Calculated properties

Calculations on Al3N2Sb [P3m1, No. 156] with PET-MAD-S 1.6 (machine-learned potential) yield a V/N of 16 Å^3/atom.

With GFN1-xTB (tight binding), we obtain for hexagonal diamond Si (+1.6% axial strain in the [11-20] direction) a V/N of 22 Å^3/atom. In the lab, unstrained Si (Fd-3m) shows a volume of 20.02 Å³/atom (298 K, diffraction).